Calculated properties

Formula & Symmetry & Case & Functional & Calculated smallest direct gap [eV] & experiment \\
\hline
BaCa2F6 & P-3m1 & - & DFT (LDA) & 6.595 & - \\
ZrTiO4 & Cmmm & -1.5% uniaxial strain along [001] & DFT-PBEsol & 2.245 & unstrained ZrTiO4 (alloy, Pbcn): band gap 3.65 eV (diffuse reflectance at room temperature) \\
ordered Sr0.5Ca1.5ZnN2 & Amm2 & biaxially strained by +0.75% in the (001) plane & DFT (r2SCAN) & 1.202 & - \\
TiGeC2 & P63mc & cell parameters taken from TiSiC2 & DFT-PBEsol & 1.308 & - \\